DFT results

Q: What does GGA-PBEsol give for moganite (SiO2) (C2/c) (remark: without LO-TO splitting)?
A: The highest-frequency Γ mode without LO–TO splitting is 1170 cm^-1.
When SiO2 (P42/mnm) is measured, the highest zone-centre phonon is 966.2 cm⁻¹ (Raman).

Task: estimate the optB88-vdW result for Au2Ba (P6/mmm) (in the BaCu2 lattice).
Answer: calculated electronic band gap 0.00 eV

Q: What does r²SCAN give for Ba9TeSe2 (C2/m)?
A: The longitudinal sound speed in the polycrystalline material is 2.263 km/s, the S-wave velocity of the polycrystalline material is 1.093 km/s and the Debye characteristic temperature from elastic data is 95.71 K.

Q: What does PET-OMAD-S+D3(BJ) (machine-learned potential) give for ZnCaAsCl (R-3m)?
A: The arithmetic mean of the Voigt and Reuss shear moduli is 25.31 GPa, the E_Hill is 63.36 GPa, the stiffness matrix element C11 is 103.4 GPa, the stiffness matrix element C12 is 36.67 GPa, the stiffness matrix element C13 is 24.28 GPa and the stiffness matrix element C33 is 44.31 GPa.